Calculations on tetragonal Br₆HfRb₂ (I4/m) with PET-OMat-S (machine-learned potential) yield a lowest Γ-point phonon frequency excluding acoustic modes (imaginary reported as negative) of 13.87 cm⁻¹.
Calculations on orthorhombic AsMoPTa (Imm2) with rSCAN yield a N(E) within ~0.2 eV of EF of 0.358 states/eV per atom and an average Fermi velocity of 5.026 10⁵ m/s.
In experiments on Ga0.25Al0.75N (alloy, wurtzite, P63mc), the band gap is 5.25 eV (film, 300 K, deep-UV photoluminescence). With DFT-HSE06, we obtain for tetragonal ordered Ga₀.₂₅Al₀.₇₅N (P-4m2) a calculated direct band gap of 4.597 eV.
With DFT-PBEsol, we obtain for tetragonal FePt₄Ru₃ (I4/mmm) (remark: not the ground state; doubtful) a magnetization M of 0.49 Bohr magnetons per atom.